ZrTaSi2 (space group P21/m), -0.8% uniaxial strain along [001]
functional: PET-OMAD-S (machine-learned potential)
V/N: 16.0 Å^3/atom

Co3InN (space group Pm-3m)
functional: DFT (PBE)
V/N: 11.4 Å^3/atom

HfSn3O8 (space group #10)
functional: MACE-MPA-0 (machine-learned potential)
V/N: 12.6 Å^3/atom

Mo2CoAl (space group F-43m)
functional: MACE-MPA-0 (machine-learned potential)
V/N: 13.9 Å^3/atom

Li2AuP (space group #194)
functional: DFT (r2SCAN)
V/N: 15.3 Å^3/atom

LiCl (space group P63mc), +0.8% uniaxial strain along [0001]
functional: PET-OMat-S (machine-learned potential)
V/N: 21.0 Å^3/atom
observed: unstrained LiCl (Fm-3m): volume 17.00 Å³/atom (diffraction)

Pb3Ge2Se5 (space group #166), external pressure of 0.5 GPa
functional: DFT (PBEsol)
V/N: 25.2 Å^3/atom

fcc titanium
functional: TPSS
V/N: 16.9 Å^3/atom
observed: Ti (P63/mmc): volume 17.66 Å³/atom (diffraction)

rock-salt tin monophosphide (space group #225)
functional: DFT (PBE)
V/N: 21.8 Å^3/atom

ordered Hf0.25Ti0.75O2 (space group #10)
functional: DFT (PBE)
V/N: 11.1 Å^3/atom

LaCo2B2 (space group I4/mmm)
functional: SevenNet-0 (machine-learned potential)
V/N: 13.2 Å^3/atom

CaHgAsI (space group #25)
functional: PBE+SOC
V/N: 40.0 Å^3/atom